PBE gives the Ge1 Ni1 Pd1 (1 0 0) surface in Pmn21 (slab thickness = 7.8 Å) a DOS within ~0.2 eV of E_F of 0.614 states/eV per atom.

PBEsol predicts that the point defect Si_C in C1 Cr3 N3 Ta1 in P3m1 (1 of 4 replaced) has a substitution energy E_sub of 2.48 eV.

PBEsol predicts that the Mo1 N2 Ti1 (11-20) surface in P-6m2 (slab thickness = 4.3 Å) has an electron work function of 3.91 eV.

PBE gives the h-TiAl2 (1 0 0) surface (slab thickness = 5.9 Å) a DOS within ~0.2 eV of E_F of 0.702 states/eV per atom.

PBE+D3(BJ) predicts that a sheet of SbBr3 in R-3 (4 layers) has an electron affinity χ of 4.21 eV.

HSEsol predicts that the point defect V_Ge^× (site 2 of 2) in 4H-Ge in P63/mmc (supercell of 32 atoms) has a computed energy of the lowest unoccupied state relative to the highest occupied state of 0.000 eV.

In experiments on the (110) surface of As1 Ga1 (F-43m), the surface energy is 0.87 J/m² ((110) face, fracture energy, fracture experiments). PET-MAD-S 1.6 (machine-learned potential) gives the As1 Ga1 (1 1 0) surface (slab thickness = 18.4 Å) an E_surf of 0.66 J/m².

In the lab, undoped Cd5 Se1 Te4 (alloy, F-43m) shows a band gap of 1.43 eV (photoluminescence). HSE03 gives the point defect S_Te (site 3 of 4) in Cd5 Se1 Te4 in Cm (1 of 12 replaced) a computed maximum bandgap in the neighbourhood of the Fermi energy of 1.135 eV and a computed energy of the lowest unoccupied state relative to the highest occupied state of 1.135 eV.

PBEsol gives the point defect V_Zr^× (next to 4 C and 2 N) in C3 N1 Zr4 in Pm-3m (supercell of 32 atoms) a DOS within ~0.4 eV of E_F of 0.202 states/eV per atom.

PBEsol predicts that the rock-salt YSb (0 0 1) surface in Fm-3m (slab thickness = 9.2 Å) has an E_surf of 0.65 J/m².

r²SCAN+SOC predicts that the point defect Sn_Al (next to 12 Al) in Al3 Cu1 in P4/mmm (1 of 24 replaced) has a DOS within ~0.4 eV of E_F of 0.316 states/eV per atom.

PET-OMat-S (machine-learned potential) gives Ni1 Ru1 Si4 in C2/m a Voigt–Reuss–Hill shear modulus of 55.49 GPa and an isotropic Young's modulus in the Voigt–Reuss–Hill (VRH) scheme of 149.0 GPa.

LDA gives the (111) surface of bcc Fe in Im-3m (5.6 Å film) a magnetic moment per atom of 2.19 μ_B/atom.

PBEsol predicts that Al2 As5 Ga2 In1 in R3m (remark: doubtful: the gap is so narrow that the bands may be crossed or inverted) has a computed smallest valence-to-conduction band gap at the same k-point of 0.068 eV.

PBEsol gives Cd2 Mg1 S1 Te2 in Imm2 (remark: doubtful: it relaxed to a cell whose proportions differ from the given one's by over 8%) a computed band gap E_g of 1.01 eV.

PBE gives the Ta (0 0 1) surface in Im-3m (slab thickness = 8.3 Å) a DOS within ~0.2 eV of E_F of 0.841 states/eV per atom.